Calculations on Li3Ga2 (R-3m) with DFT-PBEsol yield a unit-cell edge length a of 4.342 angstrom, a cell parameter along the c axis of 13.79 angstrom, a mass density of 3.546 g/cm^3, an average nearest-neighbour interatomic distance of 2.660 angstrom and a closest atom–atom distance of 2.654 angstrom. Measurements on it find a = 4.367, c = 13.896 Å (diffraction).

Calculations on monoclinic niobium diarsenide (C2/m) with DFT-PBEsol yield a unit-cell edge length a of 9.334 angstrom, a cell parameter along the b axis of 3.362 angstrom, a cell parameter along the c axis of 7.770 angstrom, a mass density of 7.591 g/cm^3, an average nearest-neighbour interatomic distance of 2.597 angstrom and a lattice parameter β (conventional cell) of 119.4 deg. As measured, it has a = 9.354, b = 3.381, c = 7.799 Å (on the paper's own axes) and a density of 7.41 g/cm³ (monoclinic).

Calculations on orthorhombic AsGa6P5 (Pmm2) with DFT-PBE yield a unit-cell edge length a of 3.923 angstrom, a cell parameter along the b axis of 11.77 angstrom and a cell parameter along the c axis of 5.534 angstrom.

With DFT-PBEsol, we obtain for cubic InKSn (F-43m) a unit-cell edge length a of 7.267 angstrom.

Calculations on the point defect Cu_Pd in tetragonal InLu2Pd2 (P4/mbm) (Cu doping level: 12.5%) with DFT-PBEsol yield a unit-cell edge length a of 7.534 angstrom, a cell parameter along the c axis of 3.566 angstrom, an average of the 9 shortest interatomic distances from the doping site of 2.853 angstrom and a relative change in mean atomic volume of -0.584 %.

With DFT-r2SCAN, we obtain for monoclinic GeO8SiZr2 (C2) a unit-cell edge length a of 6.805 angstrom, a cell parameter along the b axis of 10.56 angstrom and a cell parameter along the c axis of 4.812 angstrom.

With rVV10, we obtain for trigonal Ge2Sc2Se5 (P-3m1) a unit-cell edge length a of 3.971 angstrom, a cell parameter along the c axis of 16.07 angstrom, a mass density of 4.768 g/cm^3, an average nearest-neighbour interatomic distance of 2.756 angstrom and a Se–neighbour distance averaged over the 3 closest atoms of 2.769 angstrom.

With rev-vdW-DF2, we obtain for the point defect Br_Te (next to 3 Mo) in hexagonal MoTe4Zr (P-6m2) (Br doping level: 2.78%) a unit-cell edge length a of 3.704 angstrom, a cell parameter along the c axis of 14.02 angstrom, an average of the 3 shortest interatomic distances from the doping site of 2.658 angstrom and a relative change in mean atomic volume of -0.076 %.

Calculations on a (0001)-oriented film of cobalt (slab thickness of about 8 Å) with DFT-PBEsol yield a unit-cell edge length a of 2.452 angstrom, an average nearest-neighbour interatomic distance of 2.384 angstrom and a thickness d from the bottommost to the topmost atom of 5.875 angstrom.

Calculations on rhombohedral LiS3Sb (R3c) with DFT-PBEsol yield a unit-cell edge length a of 6.344 angstrom and a cell parameter along the c axis of 17.01 angstrom.

With DFT-PBE, we obtain for C substituting for N (next to 5 Sc and 1 Y) in Y2Sc2InN5 (I4/mmm) (20% C) a unit-cell edge length a of 3.365 angstrom, a cell parameter along the c axis of 23.89 angstrom, an average of the 6 shortest interatomic distances from the doping site of 2.377 angstrom and a relative change in mean atomic volume of 2.206 %.

Calculations on γ-zinc dichloride with PBE+D3(BJ) yield a unit-cell edge length a of 3.672 angstrom, a cell parameter along the c axis of 10.61 angstrom, a mass density of 3.163 g/cm^3, an average nearest-neighbour interatomic distance of 2.287 angstrom and a mean layer spacing of 5.306 angstrom. As measured, it has a = 3.7, c = 10.67 Å (X-ray diffraction) and a density of 3.09 g/cm³ (β, calculated from lattice parameters).

With PBE+D3(BJ), we obtain for the point defect Te_S in trigonal GaIn3SSe3 (P3m1) (1-in-4 replacement) a unit-cell edge length a of 3.946 angstrom, a cell parameter along the c axis of 16.77 angstrom, an average of the 3 shortest interatomic distances from the doping site of 2.806 angstrom and a relative change in mean atomic volume of 2.666 %.

Calculations on LuScO3 (P3m1) with DFT (LDA) yield a unit-cell edge length a of 3.428 angstrom, a cell parameter along the c axis of 5.506 angstrom, a mass density of 7.940 g/cm^3, an average nearest-neighbour interatomic distance of 2.120 angstrom and a closest atom–atom distance of 2.030 angstrom.

Calculations on the point defect Ta_Ti in ilmenite nickel(II) titanate (1-in-8 replacement) with DFT-PBEsol yield a unit-cell edge length a of 5.027 angstrom, a cell parameter along the c axis of 13.63 angstrom, an average of the 6 shortest interatomic distances from the doping site of 1.998 angstrom and a relative change in mean atomic volume of 1.398 %.

Calculations on InAlO3 (Cm) with DFT-PBEsol yield a unit-cell edge length a of 12.04 angstrom, a cell parameter along the b axis of 3.133 angstrom, a cell parameter along the c axis of 5.906 angstrom, a mass density of 5.690 g/cm^3, an average nearest-neighbour interatomic distance of 1.896 angstrom and a lattice parameter β (conventional cell) of 96.24 deg.